Simulation summary

potassium copper iridium hydride (K₂CuIrH₆) (P3̄m1) / DFT (r2SCAN) (remark: doubtful) / hole conductivity effective mass (directional harmonic mean) 2.055 mₑ
(110)-oriented CsIF surface (I4/mmm), 6.2 Å film / mBEEF / ionisation energy 5.8 eV
KZrF5 (Immm) / SevenNet-l3i5+D3(BJ) (machine-learned potential) / formation energy from the elements -3.5 eV/atom
Mg3N2 (Ia-3), Pd substituting for Mg, 1 in 24 / rev-vdW-DF2 (remark: doubtful: it includes the strain energy of another functional's geometry) / substitutional energy 3.6 eV
NiPt intermetallic (I4₁/amd) / DFT-PBEsol / DOS near E_F (about ±0.2 eV) 1.456 states/eV per atom / average Fermi velocity 2.515 10⁵ m/s / spin polarization around the Fermi energy -43.17 % / largest atomic spin magnetic moment 0.658 μ_B / orbital part of the moment on the most strongly magnetic element -0.016 μ_B; vs experiment: Ni0.5Pt0.5 (alloy, Fm-3m): ordered moment 0.28 μB (for Ni, magnetic diffuse neutron scattering)
CdBr2 (P63mc), sheet, 1 layer / mTASK / calculated E_g (direct) 5.385 eV; vs experiment: bulk CdBr2 (R-3m): band gap 4.5 eV
Ti₃Sn intermetallic (Cmcm), (010) slab, 10.4 Å film / hybrid DFT (HSE06) (remark: doubtful: it includes the strain energy of another functional's geometry) / specific surface energy 1.8 J/m2
SrRhGe3 (I4mm), (100) surface, 6.6 Å film / hybrid DFT (HSE06) (remark: doubtful: it includes the strain energy of another functional's geometry) / specific surface energy 0.9 J/m2
technetium phosphide (Tc₂P₃) (C2/m) / vdW-DF2 (remark: doubtful: it includes the strain energy of another functional's geometry) / formation energy from the elements -0.3 eV/atom
magnesium platinum germanide (Mg₃Pt₁₂Ge) (P4/mmm), neutral Pt_Mg defect (site 1 of 2), 32-atom cell, from the pure elements / PET-MAD-S 1.6 (machine-learned potential) / energy of formation 2.4 eV
GeSi7 (R-3m), Mg substituting for Si (next to 6 Si), 1 in 28 / optB88-vdW / DOS near E_F (about ±0.4 eV) 0.491 states/eV per atom
strontium lead oxide (Sr₄PbO₅) (I4), Sb_Pb defect, 1 in 4 / vdW-DF-C09 (remark: doubtful: a missing or small moment may come from starting with too little spin, or none) / calculated widest band gap in the vicinity of the Fermi level 2.002 eV / calculated energy gap between occupied and unoccupied states 0.000 eV
MgZnSiO₄ (Imma) / AM05 (remark: doubtful: it includes the strain energy of another functional's geometry) / formation energy from the elements -2.3 eV/atom
BaGaBO₃F₂ (P6₃/m), Zn_Ga defect, 1 in 6 / hybrid DFT (HSE06) / calculated widest band gap in the vicinity of the Fermi level 6.241 eV / calculated energy gap between occupied and unoccupied states 0.000 eV / total spin moment m_s of the cell 1 μ_B / largest atomic spin magnetic moment 0.198 μ_B
Y₅Sn₃ intermetallic (I4/mcm), (101) slab, 5.4 Å film / DFT (r2SCAN) / DOS near E_F (about ±0.2 eV) 0.916 states/eV per atom
YV₄Fe₈ intermetallic (I4/mmm), Mn_V defect, 1 in 8 / DFT-PBEsol (remark: doubtful) / DOS near E_F (about ±0.4 eV) 1.184 states/eV per atom / spin polarization around the Fermi energy -3.87 % / total spin moment m_s of the cell 15.47 μ_B / largest atomic spin magnetic moment 1.366 μ_B
barium silicide (BaSi₂) (P4₃32), Re_Si defect, 1 in 16 / DFT (LDA) (remark: doubtful: it includes the strain energy of another functional's geometry) / substitutional energy 1.9 eV
ZnGa₂S₂Te₂ (P1) / hybrid DFT (HSE06) / hole conductivity effective mass (directional harmonic mean) 0.581 mₑ
hafnium sulfide (Hf₂S₃) (R3̄), (112̄0) slab, 9.1 Å film / hybrid DFT (HSE06) / calculated band gap 0.0 eV
Ag₁₂InSn₃ intermetallic (P4/mmm), neutral v_Sn defect (site 1 of 2), 32-atom cell, from the pure elements / vdW-DF (remark: doubtful: it includes the strain energy of another functional's geometry) / energy of formation -0.2 eV
MgLa₂FeSeS₅ (P1) / DFT-PBEsol / theoretical density 4.918 g/cc / ⟨d_NN⟩ 2.415 Å / unit-cell edge length a 6.090 Å / unit-cell parameter b 6.345 Å / unit cell dimension c 6.522 Å / mean S–neighbor distance (2 nearest neighbors) 2.393 Å
Ga₂AlN₂P (P3m1) / DFT-PBEsol / DOS near E_F (about ±0.4 eV) 0.100 states/eV per atom
iron aluminum boride (Fe₃Al₂B₂) (Cmmm), (110) slab, 11.4 Å film / optB88-vdW / workfunction 4.6 eV
Fe₂Co₃Ga intermetallic (P3̄m1) / DFT-PBEsol / DOS near E_F (about ±0.4 eV) 0.619 states/eV per atom / spin polarization around the Fermi energy -37.51 % / arithmetic mean of the Voigt and Reuss shear moduli 103.3 GPa / Hill-averaged Young's modulus 267.0 GPa / single-crystal elastic constant C11 382.7 GPa / single-crystal elastic constant C12 142.5 GPa
calcium nickel sulfide (Ca₄NiS₆) (R3̄c) / DFT-PBEsol (remark: doubtful: the gap is so narrow that the bands may be inverted) / electron effective mass 0.37 mₑ
AuCu intermetallic (Pm3̄m), (110) slab, 8.6 Å film / WC (remark: doubtful: it includes the strain energy of another functional's geometry) / specific surface energy 1.3 J/m2
SbAsSe4 (Cm) / rev-vdW-DF2 / average volume per atom 26 Å^3/atom
La₂CdZnSbPO₂ (I2₁2₁2₁) / DFT (r2SCAN) (remark: doubtful: it includes the strain energy of another functional's geometry) / formation energy from the elements -2.0 eV/atom
vanadium ruthenium silicide (VRu₂Si) (P4/mmm), Ta_V defect, 1 in 8 / DFT-PBEsol / unit-cell edge length a 4.165 Å / unit cell dimension c 2.961 Å / average distance from the dopant site to its 8 nearest neighbors 2.585 Å / lattice volume change on a per-atom basis 1.536 %
PtNi₂Cu₃ intermetallic (Cm) / DFT (r2SCAN) / average volume per atom 12 Å^3/atom
MgSc₅Cu₆ intermetallic (Immm) / hybrid DFT (HSE06) / average volume per atom 17 Å^3/atom
magnesium cadmium mercury telluride (Mg₃Cd₂HgTe₆) (Cm) / hybrid DFT (HSE06) / unit-cell edge length a 17.04 Å / unit-cell parameter b 4.612 Å / unit cell dimension c 10.96 Å